GGA-PBEsol predicts that a (11$\bar{2}$0)-oriented trigonal Al$_2$GaPAs$_2$ surface (P3m1, trigonal) (4.0-Å-thick slab) has an ionisation energy of 5.6 eV. GGA-PBE gives a (010)-oriented orthorhombic Ge$_3$Si surface (Imm2, orthorhombic) (slab thickness 6.5 Å, H-passivated) an ionisation energy of 4.5 eV. GGA-PBE predicts that nitrogen incorporated on the oxygen sublattice (NO) (3-fold site) in monoclinic hafnium(IV) oxide (substitution level 1/16) has an energy of substitution of 5.4 eV. vdW-DF predicts that TiPdSi2 (Pmn21) has a DOS near E$_F$ (about ±0.2 eV) of 0.432 states/eV per atom. revPBE predicts that a (001)-oriented beta-antimony dioxide surface (C2/c, monoclinic) (3.9-Å-thick slab) (remark: doubtful: it includes the strain energy of another functional's geometry) has a surface energy σ of 0.8 J m⁻². rev-vdW-DF2 predicts that a 2D form of orthorhombic CoFeSeTe (Pmm2, orthorhombic) (thickness of 2 layers) (remark: doubtful) has a cleavage energy E$_{cl}$ of 0.4 J m⁻². GGA-PBE predicts that tetragonal TiZrPbSrO$_6$ (I$\bar{4}$, tetragonal) has a density ρ of 6.617 g/cm³, an average nearest-neighbor distance ⟨d$_{NN}$⟩ of 2.129 Å, an a of 5.703 Å, a lattice constant c of 8.177 Å, a mean separation ⟨d⟩ between strontium and its 12 closest neighbors of 2.871 Å and a mean separation ⟨d⟩ between lead and its 12 closest neighbors of 2.873 Å. LDA predicts that rhombohedral Bi$_2$MnS$_2$Te$_2$ (R3m, rhombohedral) (remark: doubtful: it includes the strain energy of another functional's geometry) has a ΔE$_f$ of -0.2 eV atom⁻¹. LDA gives Ag substituting for Pb (next to 3 S and 3 Se) in Pb3SSeTe (P3m1) (1 in 12) an a of 4.230 Å, a lattice constant c of 10.50 Å, an average of the 6 shortest interatomic distances from the doping site of 2.831 Å and a ΔV/V (per-atom volumes) of -3.306 %. Experiment gives BiCuOTe (P4/nmm) a = 4.035, c = 9.516 Å (polycrystal, X-ray diffraction). GGA-PBE gives tetragonal BiCuOTe (P4/nmm, tetragonal) an a of 4.054 Å, a lattice constant c of 9.719 Å, a density ρ of 8.654 g/cm³, an average nearest-neighbor distance ⟨d$_{NN}$⟩ of 2.519 Å and a shortest interatomic distance d$_{min}$ of 2.370 Å. rigid-ion Morse (force field) gives a (001)-oriented tetragonal SnGeO$_4$ surface (I4$_1$/a, tetragonal) (5.5-Å-thick slab) a surface energy σ of 1.0 J m⁻². HSE gives a sheet of GeSb2SeTe3 (R3m) (1 layer) (remark: doubtful) an ionisation energy of 5.2 eV. r2SCAN+rVV10 predicts that orthorhombic WHfO$_4$ (Cmmm, orthorhombic) (remark: doubtful: it includes the strain energy of another functional's geometry) has a ΔE$_f$ of -2.8 eV atom⁻¹. LDA predicts that a neutral vacant boron site (VB) in rhombohedral boron nitride (supercell of 32 atoms) (remark: doubtful) has a M$_{tot}$ per cell of 3 μ_B. PET-OMat-S (machine-learned potential) predicts that the (100) surface of Ni2Ag3 (C2/m) (3.8 Å film) has a surface energy σ of 1.2 J m⁻². GGA-PBE predicts that a (110)-oriented zinc-blende niobium(III) nitride surface (10.1-Å-thick slab) has a surface energy σ of 0.9 J m⁻². GGA-PBE predicts that a (001)-oriented monoclinic Co$_2$GeSi surface (P2$_1$, monoclinic) (9.0-Å-thick slab) (remark: doubtful: it includes the strain energy of another functional's geometry) has a surface energy σ of 1.8 J m⁻². GGA-PBE predicts that the (111) surface plane of Ge (germanium) (slab thickness 13.3 Å, H-passivated) has an ionisation energy of 4.5 eV. GGA-PBE predicts that tetragonal CuO (copper monoxide) (P4$_2$/mmc, tetragonal) has a DOS near E$_F$ (about ±0.2 eV) of 0.563 states/eV per atom and a ⟨v$_F$⟩ of 2.927 10⁵ m/s. GGA-PBEsol gives a (110) film of KCl (about 9 Å thick, with Rb for the outermost K) a conduction band minimum below the vacuum level of 1.2 eV. PBE+D3(BJ) gives monoclinic Ta$_2$PdS$_3$Se$_3$ (Cm, monoclinic) a ΔE$_f$ of -0.8 eV atom⁻¹. LDA predicts that CsRbGeF6 (F-43m) (remark: doubtful: it includes the strain energy of another functional's geometry) has a ΔE$_f$ of -2.9 eV atom⁻¹. MACE-MPA-0 (machine-learned potential) predicts that a neutral vacant cadmium site (VCd) (site 1 of 2) in rhombohedral Zn$_2$Cd$_3$O$_5$ (R$\bar{3}$m, rhombohedral) (30-atom supercell, referenced to the pure elements) has a ΔE$_f$ of 2.4 eV. r²SCAN gives Sn4GeSeTe4 (R3m) an a of 4.375 Å, a lattice constant c of 56.09 Å, a density ρ of 6.090 g/cm³, an average nearest-neighbor distance ⟨d$_{NN}$⟩ of 2.964 Å and a shortest interatomic distance d$_{min}$ of 2.872 Å.